Calculated properties

C, freestanding sheet, in-plane strain: +2.4%, biaxial by DFT (PBE) => frequency of the lowest Γ-point optical mode (negative values denote imaginary frequencies) 873.5 cm^-1
GeSe2, freestanding sheet, in-plane strain: +3.2%, biaxial by r2SCAN meta-GGA => electron affinity (EA) 5.90 eV
Sn2ZrTiO6 [P4mm] by LAK => hole conductivity effective mass (directional harmonic mean) 0.537 m₀
InGaAlAs3 [P3m1] by AM05 => theoretical band gap 0.00 eV
ScPb2TaO6 [P4/mmm] by MACE-MPA-0+D3(BJ) (machine-learned potential) => frequency of the lowest Γ-point optical mode (negative values denote imaginary frequencies) -128.8 cm^-1
B2S2Te [I41md], under 1.5 GPa by HSE06@PBE => theoretical band gap 2.72 eV
InGaPAs [P-4m2], -1.2% (110) biaxial strain by PET-OMat-S (machine-learned potential) => volume 24.7 Å3/atom
La2PbHfO6 [R-3] by DFT (PBE) => volume 16.6 Å3/atom
FeCo3PtNi3 [P4mm] by PET-OMat-S (machine-learned potential) => volume 11.6 Å3/atom
R8 Si [R-3] by Tersoff (force field) => volume 18.2 Å3/atom [expt.: Si (Fd-3m): volume 20.02 Å³/atom (diffraction)]
Zr2Rh4AlPb [R-3m] by PET-OMAD-S (machine-learned potential) => heat of formation -0.75 eV per atom
BiTeCl, freestanding sheet, uniaxially strained by +0.8% along a shortest lattice vector by PBE+D3 => theoretical minimum direct band gap 1.850 eV